Within DFT-PBEsol, a (1 1 0)-oriented chalcopyrite CuTlSe2 surface (6.2 Å film) is found to have a conduction band minimum below the vacuum level of 4.74 eV.
A 2D form of Sn3SeS5 was studied in PBE+D3(BJ) (remark: doubtful), where its conduction band minimum below the vacuum level equals 4.91 eV.
Within DFT-r2SCAN, a 2D form of Hf2TiS6 [C2/m, no. 12] (2 layers) is found to have a conduction band minimum below the vacuum level of 5.67 eV.
a (1 1 1)-oriented Si-I surface (6.3 Å film, hydrogen-capped) was studied in DFT-PBE, where its conduction band minimum below the vacuum level equals 3.50 eV.
a (1 0 0)-oriented HfSnO4 surface [Cmmm, no. 65] (10.1 Å film) was studied in rSCAN, where its conduction band minimum below the vacuum level equals 6.02 eV.
Within RPBE, a (1 0 0)-oriented Ga4AlP5 surface [I-4m2, no. 119] (3.9 Å film) is found to have a conduction band minimum below the vacuum level of 3.41 eV.
Within PBE+D3(BJ), a (11-20)-oriented CuPt-ordered InGaSb2 surface (4.5 Å film) is found to have a conduction band minimum below the vacuum level of 3.86 eV.
A 2D form of HfSn2S4Se2 was studied in DFT-PBE (remark: doubtful), where its conduction band minimum below the vacuum level equals 5.69 eV.
Within HSE06@PBE, a 2D form of InGa5S6 (remark: doubtful) is found to have a conduction band minimum below the vacuum level of 3.59 eV.
a (0 0 1)-oriented CdSnO3 surface [C2/m, no. 12] (7.2 Å film) was studied in DFT-PBE, where its conduction band minimum below the vacuum level equals 6.31 eV.
a (10-10)-oriented wurtzite InAs surface [P63mc, no. 186] (14.9 Å film) was studied in DFT-PBE, where its conduction band minimum below the vacuum level equals 4.36 eV. Measurements on InAs (phase not stated) find an electron affinity of 4.9 eV (vacuum-cleaved surface).
A 2D form of orthorhombic GeSe (1 layer) was studied in DFT (LDA), where its conduction band minimum below the vacuum level equals 3.56 eV. When GeSe (Pnma) is measured, the electron affinity is 4.27 eV (ionisation energy less the band gap).
a (11-20)-oriented ZrSiC2 surface [P63mc, no. 186] (6.6 Å film) was studied in DFT-PBEsol, where its conduction band minimum below the vacuum level equals 2.86 eV.
Within PBE+D3, a (1 1 0)-oriented NaS2 surface [I-42d, no. 122] (10.3 Å film) is found to have a conduction band minimum below the vacuum level of 3.59 eV.
Within PBE+D3(BJ), a sheet of GaSe is found to have a conduction band minimum below the vacuum level of 4.12 eV.
a (1 0 0)-oriented InAl2P3 surface [Cmc21, no. 36] (17.9 Å film) was studied in PBE+D3(BJ), where its conduction band minimum below the vacuum level equals 3.93 eV.
A 2D form of CdTeMoO6 [P-421m, no. 113] (1 layer) was studied in PBE+D3(BJ), where its conduction band minimum below the vacuum level equals 4.77 eV.
Within DFT-PBEsol, a 2D form of In2Sb2TeSe5 (remark: doubtful) is found to have a conduction band minimum below the vacuum level of 5.06 eV.
The (010) surface of Bi3SbSe2Te4 [Cm] (8.6 Å film) was studied in DFT (LDA), where its conduction band minimum below the vacuum level equals 4.30 eV.
Within HSE06@PBE, a (10-10)-oriented wurtzite GaN surface [P63mc, no. 186] (5.5 Å film) is found to have a conduction band minimum below the vacuum level of 3.48 eV. Measurements on it find an electron affinity of 4.06 eV ((10-10) face, scanning tunnelling spectroscopy in vacuum).
Within DFT-r2SCAN, a (11-20)-oriented Ga2BAs3 surface [P3m1, no. 156] (5.8 Å film) is found to have a conduction band minimum below the vacuum level of 4.95 eV.
a (11-20)-oriented Ga5PAs4 surface [R3m, no. 160] (4.0 Å film) was studied in DFT-PBE, where its conduction band minimum below the vacuum level equals 3.70 eV.
A (110) thin film of KCl (about 8 Å thick) was studied in DFT-r2SCAN, where its conduction band minimum below the vacuum level equals 0.83 eV.
The (100) surface of BaMgSi [P4/nmm] (4.6 Å film) was studied in WC, where its conduction band minimum below the vacuum level equals 1.58 eV.